First-principles data

With HSE06, on the structure from r2SCAN+rVV10, we obtain for Ga$_{5}$As$_{3}$Se$_{3}$ (Pmm2) an electronic contribution to the relative permittivity at the HSE06 level of 8.43. With r²SCAN, we obtain for LaCuGaGe (Cmcm) a ρ(300 K) for 8 nm × 8 nm wire (r2SCAN, SOC-corrected where applicable) of 43.0 μΩ cm, a τ$_{Drude}$ (300 K, r2SCAN, SOC-corrected where applicable) of 8.8 fs, a phonon contribution to the resistivity at 77 K from Ziman's formula with the r2SCAN functional and any spin-orbit coupling (SOC) correction of 5.42 μΩ cm, a Drude plasma frequency from r2SCAN, SOC-corrected where applicable of 4.35 eV, a relative increase in electron-phonon resistivity with temperature at 300 K in r²SCAN (spin-orbit correction included, if any) of 0.352 % per K and a resistivity anisotropy ρ$_{max}$/ρ$_{min}$ (r2SCAN, with any spin-orbit correction) of 1.76. Calculations on NaScGe2O6 (C2/c) with HSE06 yield a theoretical minimum direct band gap of 5.70 eV. With r²SCAN, we obtain for La4O4Se2S (Amm2) an ε$_{∞}$ (r2SCAN) of 6.61. With r2SCANh, we obtain for Mo$_{2}$O$_{3}$ (molybdenum(III) oxide) (R-3c) a theoretical minimum direct band gap of 0.19 eV and a mass density of 7.45 g/cm^3. Calculations on the (001) surface of ScHf$_{2}$Sb (I-4) with r²SCAN yield a specific surface energy of 1.48 J/m2. Calculations on Sc$_{3}$Ir$_{3}$Ge$_{2}$B (P-62m) with anisotropic Eliashberg theory in r2SCAN yield a superconducting transition temperature from anisotropic Eliashberg theory with the r2SCAN functional of 1.5 K. With HSE06, we obtain for AgGaSeS (Cc) a theoretical minimum direct band gap of 1.80 eV and a theoretical SOC-corrected band gap of 1.78 eV. In the lab, AgGaSeS (alloy, I-42d) shows a band gap of 2.33 eV (nanostructure, UV-vis absorption edge extrapolation).